Computed values

## RbGeCl3 (space group P21/m), (100) surface, 21.9 Å film
SCAN results
computed electronic band gap: 4.1 eV
measured: bulk RbGeCl3 (P21/m): optical gap 3.9 eV (powder, UV-visible absorption edge)

## trigonal SnSSe (space group P$\bar{3}$m1), freestanding sheet, 2-layer-thick film
HSE06@PBE results
computed electronic band gap: 1.4 eV
measured: SnSSe (alloy, P-3m1): band gap 1.59 eV (nanostructure, diffuse reflectance)

## cubic Sr$_2$ZrTiO$_6$ (space group Fm$\bar{3}$m)
LDA results
computed electronic band gap: 2.4 eV

## orthorhombic hafnium nitride bromide (HfNBr) (space group Pmmn)
HSE06@PBE results
computed electronic band gap: 3.3 eV

## cubic indium(III) phosphide (space group F$\bar{4}$3m), (110)-oriented surface, 8.3 Å thin film
r²SCAN results
computed electronic band gap: 1.6 eV
measured: bulk InP (zincblende, F-43m): band gap 1.34 eV (300 K)

## orthorhombic BiCrS$_2$Br$_2$ (space group Pmm2), freestanding sheet, number of layers: 1
rev-vdW-DF2 results
computed electronic band gap: 0.0 eV

## orthorhombic ordered W$_{0.5}$Mo$_{0.5}$Te$_2$ (space group Pmn2$_1$), freestanding sheet, 3-layer-thick film
GGA-PBE results
computed electronic band gap: 0.0 eV

## Cd2STe (space group R3m), (11-20) surface, 4.4 Å film
GGA-PBE results
computed electronic band gap: 2.0 eV

## Mg4SSe3 (space group P-6m2), (11-20) surface, 8.9 Å film
HSE06@PBE results
computed electronic band gap: 3.2 eV

## hexagonal ScCu$_2$N$_2$Cl (space group P$\bar{6}$m2), (11$\bar{2}$0)-oriented surface, 7.9 Å thin film
AM05 results
computed electronic band gap: 0.0 eV

## theta-aluminium oxide, (100)-oriented surface, 11.6 Å thin film
HSEsol results
computed electronic band gap: 6.0 eV
measured: bulk Al2O3 (θ, C2/m): band gap 7.4 eV

## orthorhombic ordered WS$_{1.5}$Se$_{0.5}$ (space group Pmn2$_1$)
HSE03 results
computed electronic band gap: 1.2 eV

## Ge$_4$H, freestanding sheet
GGA-PBE results
remark: doubtful: the gap is so narrow that the bands may be crossed or inverted
computed electronic band gap: 0.1 eV

## zinc-blende cadmium(II) sulfide, (110)-oriented surface, 12.4 Å thin film
GGA-PBE results
computed electronic band gap: 1.5 eV
measured: bulk CdS (sphalerite, F-43m): band gap 2.4 eV

## rhombohedral CuInSTe (space group R3m)
vdW-DF-cx results
computed electronic band gap: 0.0 eV

## InSbSTe$_2$, freestanding sheet
BLYP results
computed electronic band gap: 0.6 eV

## cubic nickel (Ni) (space group Fm$\bar{3}$m), (110)-oriented surface, 9.8 Å thin film
GGA-PBEsol results
computed electronic band gap: 0.0 eV
measured: bulk Ni (Fm-3m): band gap 0 eV (a metal, no gap)

## trigonal Ga$_2$CO (space group P3m1), (11$\bar{2}$0)-oriented surface, 10.0 Å thin film
BLYP results
computed electronic band gap: 0.0 eV

## triclinic Hf$_2$ZrSnSe$_8$ (space group P1)
PW91 results
computed electronic band gap: 0.2 eV

## trigonal ordered Al$_{0.5}$Ga$_{0.5}$N (space group P3m1), (11$\bar{2}$0)-oriented surface, 7.9 Å thin film
HSE06@PBE results
computed electronic band gap: 3.3 eV

## orthorhombic ordered Ge$_{0.5}$Sn$_{0.5}$O$_2$ (space group Cmmm), (100)-oriented surface, 6.5 Å thin film
GGA-PBE results
computed electronic band gap: 1.1 eV

## triclinic Ge$_2$CSi$_7$ (space group P1)
r²SCAN+SOC results
computed electronic band gap: 0.0 eV

## SrCaPCl (space group P4/mmm), (110) surface, 12.1 Å film
revPBE+D3(BJ) results
computed electronic band gap: 1.1 eV

## stishovite (SiO2) (space group P42/mnm), (001) surface, 5.3 Å film
LDA results
computed electronic band gap: 4.4 eV
measured: bulk SiO2 (P42/mnm): optical gap 8.75 eV (single crystal, 290 K, optical absorption threshold)

## orthorhombic CrCoCu (space group Imm2)
LDA results
computed electronic band gap: 0.0 eV

## ordered PdTe$_{0.5}$S$_{1.5}$, freestanding sheet
HSE06 results
remark: doubtful: the step to a band edge, which was taken from another method's bands, may not hold here
computed electronic band gap: 1.9 eV

## monoclinic Ta$_2$WMo$_2$ (space group C2/m), (100)-oriented surface, 13.1 Å thin film
GGA-PBE results
computed electronic band gap: 0.0 eV

## zinc-blende GaN (space group F-43m), (110) surface, 6.4 Å film
PBE0@PBE results
computed electronic band gap: 3.5 eV
measured: bulk GaN (cubic, F-43m): band gap 3.23 eV (300 K)

## α-GeSe (space group Pnma), sheet, 2 layers
LDA results
computed electronic band gap: 1.0 eV
measured: GeSe (Pnma): band gap 1.26 eV (nanostructure, 4 layers, diffuse reflectance)

## germanium(IV) nitride (Ge$_3$N$_4$), (0001)-oriented film, ~8 Å thick, outermost N replaced by As
r²SCAN results
computed electronic band gap: 1.2 eV

## monoclinic In$_4$Al$_2$P$_5$As (space group Pm)
GGA-PBEsol results
computed electronic band gap: 1.0 eV

## monoclinic In$_4$Te$_2$SeS (space group Pm), freestanding sheet, number of layers: 1
LDA results
computed electronic band gap: 1.3 eV